orthorhombic C$_6$H$_{10}$N$_2$O$_4$ [No. 72], at 6 GPa by r²SCAN+D3(BJ) => atomic volume 7 Å³/atom [experiment: C6H10N2O4 (Ibam) at ambient pressure: volume = 8.17 Å³/atom (293 K, diffraction)]
Ba2CaCu2Tl2O8 [I4/mmm], at 8 GPa by PET-MAD-S 1.6 (machine-learned potential) => atomic volume 14 Å³/atom [experiment: Ba2CaCu2Tl2O8 (I4/mmm) at ambient pressure: volume = 14.52 Å³/atom (diffraction)]
monoclinic Co$_6$NiPd [No. 6] by EAM (force field) => atomic volume 12 Å³/atom
Sc5GaAs6 [P4/mmm] by GGA-PBEsol => atomic volume 20 Å³/atom
trigonal Li$_3$LaSb$_2$ [No. 164] by r²SCAN => atomic volume 23 Å³/atom
Ag3InSnBi [R3] by r²SCAN => atomic volume 23 Å³/atom
triclinic Ag$_4$Tl$_4$S$_6$TeSe [No. 1], +2.4% [001] uniaxial strain by r²SCAN => atomic volume 27 Å³/atom
orthorhombic La$_4$Ge$_2$SSe [No. 74], Imma site ordering, fraction of unlike pairs = 62% by r²SCAN => atomic volume 29 Å³/atom
ScNiO3 [Pnma], no spin by GGA-PBEsol => atomic volume 9 Å³/atom
hexagonal Hf$_2$CAs [No. 194] by PET-MAD-S 1.6 (machine-learned potential) => atomic volume 16 Å³/atom
A15 niobium-three-tin [No. 223] by AM05 => atomic volume 18 Å³/atom [experiment: volume = 18.64 Å³/atom (diffraction)]
tetragonal cadmium diarsenide [No. 98], (100)-plane biaxial strain: +1.6% by HSE => atomic volume 26 Å³/atom